Calculated properties

With r2SCAN+rVV10, we obtain for orthorhombic SrPbO3 [Pnma] a bulk modulus of 129 GPa.

With r2SCAN, we obtain for GdVO4 [I41/amd] a bulk modulus of 134 GPa. As measured, it has a bulk modulus of 114.6 GPa (powder, ultrasonic measurements).

Calculations on Al(IO3)F2 [P63] with diffusion Monte Carlo on cohesion (with LDA's fixed nodes) yield a cohesive energy by diffusion Monte Carlo of 4.03 eV per atom.

Calculations on VO [Pmmn] (double counting: following, kelvin: 600) with r2SCAN+DMFT at 600 K, paramagnetic yield a paramagnet's gap by DMFT of 2.4 eV, a paramagnet's largest lasting local moment along one axis by DMFT of 2.85 μB and a largest instantaneous local moment along one axis by DMFT of 2.93 μB.

Calculations on Sc2Sn2O5 [P-1] with r2SCAN+rVV10 yield a magnetic moment of 0.00 μB per atom.

With r2SCAN+rVV10, we obtain for Cs8Pb7ZnO12 [R3] a density of 6.34 g/cm³, an energy above competing phases of 20 meV/atom and a cohesive energy of 3.71 eV/atom.

With r2SCAN+U+rVV10, we obtain for MnFeO2(OH) [C2/c] a density of 4.47 g/cm³ and an energy above competing phases of 38 meV/atom.

Calculations on BaAg2Se2 [I41/amd] with r2SCAN yield a volume of 29.7 Å³ per atom.

Calculations on Th5IrGa3P3 [P3m1] with r2SCAN yield a density of 9.59 g/cm³, an energy above competing phases of 63 meV/atom, a cohesive energy of 5.86 eV/atom and a states at Fermi level of 0.52 per eV per atom.

Calculations on Ti3Mn2FeN [Fd-3m] with PBEsol yield a shear modulus of 124 GPa and a Young's modulus of 315 GPa.

Calculations on Ra2LaTaO6 [R-3] with the RPA on formation and cohesion (on r2SCAN's orbitals) yield a formation energy by the RPA of -3.29 eV per atom.

With r2SCAN, Reuss's bound at 300 K, we obtain for RbRaAs [F-43m] a Reuss bulk modulus at 300 K by r2SCAN of 19.8 GPa.

Calculations on BaSiF6 [F-43m] with r2SCAN yield a density of 3.67 g/cm³, an energy above competing phases of 48 meV/atom and a cohesive energy of 5.29 eV/atom. In experiments on BaSiF6 (R-3m), the density is 4.279 g/cm³ (288 K).

Calculations on BiTaCl8 [C2/c] with rev-vdW-DF2 yield a formation energy of -1.30 eV per atom.

With derived from diffusion Monte Carlo on cohesion (with LDA's fixed nodes) and from the RPA on formation and cohesion (on r2SCAN's orbitals), we obtain for LiAlB4C4 [Cmce] a shortfall of the RPA's cohesive energy of 0.40 eV per atom.

With r2SCAN, we obtain for HfNi3H(1 1 1) surface [Pm-3m] a surface energy of 0.48 J/m².

With an optimally tuned hybrid, we obtain for KCN [P1] a theoretical band gap of 5.97 eV.

With r2SCAN+U, we obtain for LaNi2O3(NO2) [P-1] a magnetic moment of 0.00 μB per atom.

Calculations on LiNbFeAl [F-43m] with r2SCAN yield a shear modulus of 90 GPa and a Young's modulus of 217 GPa.

Calculations on ZnSnN2 [Pmc21] with r2SCAN yield a magnetic moment of 0.00 μB per atom.

Calculations on Ti2TaS5 [Aem2] with r2SCAN+rVV10 yield a formation energy of -1.51 eV per atom.

With r2SCAN+rVV10, we obtain for ZnS [R3m] (no spin) a density of 4.63 g/cm³ and a cohesive energy of 3.04 eV/atom. As measured, ZnS (matraite (3R), R3m) has a density of 4.13 g/cm³ (calculated from cell for pure ZnS, X-ray). As measured, ZnS (phase not stated) has a cohesive energy of 3.18 eV per atom (printed per chemical bond, four bonds per atom pair).

Calculations on V6CoNi [Pm-3] with r2SCAN yield a density of 7.11 g/cm³, an energy above competing phases of 3 meV/atom, a cohesive energy of 4.84 eV/atom and a states at Fermi level of 0.98 per eV per atom.

Calculations on MgVO2 [R-3m] with HSE06 yield a largest atomic moment of 2.17 μB, a magnetisation of 0.00 T and a lead of parallel spins over the best other order of -271 meV per magnetic atom.

Calculations on CaSmNiFeO6 [P-1] with r2SCAN+U (remark: 4f moments left out) yield a largest atomic moment of 3.56 μB, a magnetisation of 0.54 T, a size of the spin polarisation at Fermi level of 100 % and a lead of parallel spins over the best other order of 27 meV per magnetic atom.

With r2SCAN, we obtain for Zn3MoO6 [P3] a theoretical least direct gap of 1.62 eV.

With r2SCAN, we obtain for BaSr2O3 [P-3m1] a density of 5.40 g/cm³, an energy above competing phases of 20 meV/atom and a cohesive energy of 5.24 eV/atom.

Calculations on CrTh2N4 [I4/mmm] with PBEsol yield a shear modulus of 130 GPa and a Young's modulus of 331 GPa.

With r2SCAN+rVV10, we obtain for AgHgBr3 [Cm] a density of 6.57 g/cm³ and a cohesive energy of 2.14 eV/atom.

With PBEsol, we obtain for Cs2NaEuF6 [Fm-3m] an energy to lift an f electron into the empty bands, in the Hubbard-I limit of 9.0 eV.

Calculations on Sr2CrOsO6 [P4/nnc] with r2SCAN+U with spin-orbit coupling yield a canting angle of 1.99 ° and a weak moment per magnetic atom of 0.084 μB.

With r2SCAN+U, we obtain for Mn2SiO4 [Pnma] a density of 4.12 g/cm³. In the lab, it shows a density of 4.11 g/cm³ (orthorhombic, 298 K).